Computed values

Calculations on Tl2Ga2SeTe2S (space group Pm) with DFT-PBEsol (remark: doubtful: the gap is so narrow that the bands may be inverted) yield a conduction-band effective mass of 0.43 m₀.
With DFT-PBEsol, we obtain for CrB-type CaSi a ΔE_f of -0.58 eV per atom. In the lab, it shows a formation enthalpy of -99.21 kJ/mol (powder, 298 K, Knudsen effusion mass spectrometry and microbalance).
Calculations on β-MoTe2 with r2SCAN+D3(BJ) yield a volume of 25.6 Å^3/atom. Experiment gives MoTe2 (P63/mmc) a volume of 24.96 Å³/atom (diffraction).
With PBE+D3(BJ), we obtain for a sheet of SO6I2 (space group C2/c) (2 layers) an electron affinity χ of 5.29 eV.
Calculations on MgZnGa4O8 (space group F-43m) with TASK yield a calculated energy gap of 4.61 eV. In experiments on Zn0.5Mg0.5Ga2O4 (alloy, spinel, Fd-3m), the optical gap is 4.75 eV (single crystal, pseudo-direct, optical absorption).
With DFT (LDA), we obtain for Sc3InN4 (space group Pmmm) a unit cell dimension a of 3.173 Å, a b-axis length of 4.482 Å, a lattice parameter c of 6.308 Å, a ρ of 5.660 g/cc, an average nearest-neighbor distance of 2.216 Å and an average distance between Sc and its 6 nearest neighbours of 2.227 Å.
With PBE+D3(BJ), we obtain for a neutral Se-on-S antisite (site 2 of 4) in WMo3S4Se4 (space group P3m1) (36-atom cell, from the pure elements) a defect formation energy of 0.55 eV.
Calculations on a sheet of ZrTiSe4 (space group P2/m) (3 layers) with DFT-r2SCAN (remark: doubtful) yield an average DOS within approximately ±0.2 eV of the Fermi level of 0.107 states/eV per atom.
Calculations on a Pt(Ni) center (6-fold site) in AuBe5-type HfNi5 (1 in every 20 substituted) with BLYP (remark: doubtful: the result may have an error that comes from the set-up or the analysis) yield a total spin magnetic moment of the cell of 0.022 Bohr magnetons.
With DFT-PBEsol, we obtain for Hf2ZrTiN4 (space group R3m) a unit cell dimension a of 3.145 Å and a lattice parameter c of 30.73 Å.
With HSE06@PBE, we obtain for the (100) surface of matlockite PbFCl (space group P4/nmm) (6.0 Å film) a calculated energy gap of 4.21 eV. Experimentally, bulk PbFCl (P4/nmm) has a band gap of 5.2 eV (single crystal, reflection spectroscopy).
Calculations on a Bi(Ge) center in A15 Nb3Ge (space group Pm-3n) (1 in every 8 substituted) with DFT-PBE (remark: doubtful) yield an average DOS within approximately ±0.4 eV of the Fermi level of 0.982 states/eV per atom.
With revPBE+D3(BJ), we obtain for a sheet of InTe (space group R3m) (1 layer) an electron affinity χ of 3.66 eV.
Calculations on Al2InF9 (space group P-3m1) with WC yield a Debye temperature from elastic constants of 535.9 K.
With DFT-PBEsol, we obtain for Ga2AlAs2Sb (100) (space group I-4m2) (film thickness 4.2 Å) an E_vac − E_VBM of 5.00 eV.
Calculations on a nanosheet of FeCoO4 (space group P2/m) (thickness 1 layer) with PBE+D3(BJ) yield a ΔE_f of -0.98 eV per atom.